Simulation summary

MACE-MPA-0 (machine-learned potential) run on KCd2InSe4 (No. 121), (001)-plane biaxial strain: +1% (remark: doubtful: it relaxed to a cell whose proportions differ from the given one's by over 8%) finished: frequency of the lowest Γ-point optical mode (negative values denote imaginary frequencies) = 36.90 1/cm
LDA run on Zr3N4 (R-3m) finished: enthalpy of formation = -2.15 eV/atom
WC run on CaCdF4 (No. 141) finished: V/N = 13.0 Å^3/atom
B3LYP run on ordered Ga0.2Al0.8P0.4As0.6 (No. 119) finished: theoretical min. direct gap = 2.794 eV
PET-MAD-S 1.6 (machine-learned potential) run on PdSnSb2 (No. 65) (remark: without LO-TO splitting) finished: highest-frequency Γ mode without LO–TO splitting = 178 1/cm
PBEsol run on Zr3CuAu5Al3 (No. 44) finished: electronic density of states near the Fermi level (within about 0.4 eV) = 0.311 states/eV per atom
PBEsol run on IrAgTe4 (No. 10), under 1 GPa finished: frequency of the lowest Γ-point optical mode (negative values denote imaginary frequencies) = 63.79 1/cm
r2SCAN+D3(BJ) run on C2F6S (No. 11), under 4 GPa (remark: without LO-TO splitting) finished: highest-frequency Γ mode without LO–TO splitting = 1864 1/cm
PBEsol run on Mo4VRu (P4/mmm), on the lattice of Nb4VRu finished: ρλ figure of merit for c-axis transport = 19.25 10⁻¹⁶ Ω m²
r2SCAN+rVV10+SOC run on LaIrAl (No. 189) finished: electronic density of states near the Fermi level (within about 0.2 eV) = 0.725 states/eV per atom
rev-vdW-DF2 run on indium monosulfide (No. 166) finished: V/N = 26.8 Å^3/atom [experiment: InS (Pnnm): volume 23.29 Å³/atom (diffraction)]
AM05 run on KRhS2 (No. 164) finished: enthalpy of formation = -0.74 eV/atom
HSE06 run on BaZnGa (No. 12) (remark: doubtful: it relaxed to a cell whose proportions differ from the given one's by over 8%) finished: enthalpy of formation = -0.34 eV/atom
PBEsol run on V4In3 (No. 191) (remark: not the ground state; doubtful) finished: electronic density of states near the Fermi level (within about 0.2 eV) = 1.112 states/eV per atom, modulus of rigidity (Hill average) = 47.41 GPa, Hill-averaged Young's modulus = 125.5 GPa, elastic modulus C11 = 158.9 GPa, elastic modulus C12 = 114.2 GPa, elastic modulus C13 = 70.43 GPa
r2SCAN run on KNa2P (No. 225) finished: harmonic mean of the directional hole effective masses = 0.428 mₑ
HSE06 run on ordered Hg0.5Cd0.5S0.5Se0.5 (No. 186) finished: V/N = 27.4 Å^3/atom